Computed values

At the HSE level, ZrNbSb (space group I4/mmm) (ε_biax = +1% in the (100) plane) shows a calculated bandgap energy of 0.00 eV.

According to GGA-PBEsol, Au2Ag3 (space group C2/m) has a density of states within about 0.2 eV of the Fermi energy of 0.258 states/eV per atom, a Hill-averaged shear modulus G_H of 35.54 GPa, a VRH-averaged elastic modulus E of 98.33 GPa, an isotropic Poisson ratio (VRH) of 0.383, a polycrystalline longitudinal elastic wave velocity v_l of 3.634 km s⁻¹ and a transverse acoustic velocity v_T in polycrystalline form of 1.582 km s⁻¹.

According to r²SCAN, alpha-Zr2N2S (-2.4% strain applied along the [0001] axis) has an average transverse strain of 0.597 %.

At the r2SCAN+D3(BJ)-ATM level, Sr2RuH6 (space group Fm-3m) (ε_biax = +1% in the (001) plane) (remark: without LO-TO splitting) shows a highest Γ-point phonon frequency of 1789 cm⁻¹.

According to GGA-PBEsol, BaLa2SnO6 (space group R3) has an E_form of -2.76 eV per atom.

At the GGA-PBEsol level, Ca2Zn2O2SeTe (space group P3m1) shows a V/N of 19.6 Å³/atom.

At the EAM (force field) level, CoPt2Cu3 (space group Cmcm) shows a transverse acoustic velocity v_T in polycrystalline form of 1.898 km s⁻¹ and a Debye temperature from elastic constants of 276.7 K.

At the GAM level, Mn3Ru (space group Pm-3m) (remark: doubtful) shows a lowest zone-center optical phonon frequency (negative if imaginary) of 161.1 cm⁻¹.

According to PET-OMAD-S+D3(BJ) (machine-learned potential), Si2STe2Se (space group Cm) has a compression modulus of 18 GPa.

At the r²SCAN level, ordered InSb0.75As0.25 (space group Pm-3m) (remark: doubtful: the cell and its end members may not have kept one structure) shows an InAs–InSb mixing energy (Fm-3m endmembers as reference) of 32.84 meV/atom.

At the PET-OMat-S (machine-learned potential) level, Nb2V3Cr (space group Cmmm) shows an E_form of 0.06 eV per atom.

At the r²SCAN level, 10H-carborundum (space group P3m1) (under 4 GPa) shows a V/N of 10.2 Å³/atom. In experiments on SiC (P3m1) at ambient pressure, the volume is 10.34 Å³/atom (diffraction).

At the PET-MAD-S 1.6 (machine-learned potential) level, Zn2GaAl2 (space group I4/mmm) shows a lowest zone-center optical phonon frequency (negative if imaginary) of 32.12 cm⁻¹.

According to PET-OMat-S (machine-learned potential), Ru5Ni (space group P-6m2) (under 5 GPa) (remark: without LO-TO splitting) has a highest Γ-point phonon frequency of 275 cm⁻¹.

At the PBEsol on HSE06 bands+SOC level, GaAl2BN4 (space group I-4) (under 6 GPa) (remark: doubtful) shows a c-axis hole mobility at room temperature of 80.99 cm2/V·s.

At the LDA level, Ge3P4 (space group Fd-3m) shows a calculated bandgap energy of 0.00 eV.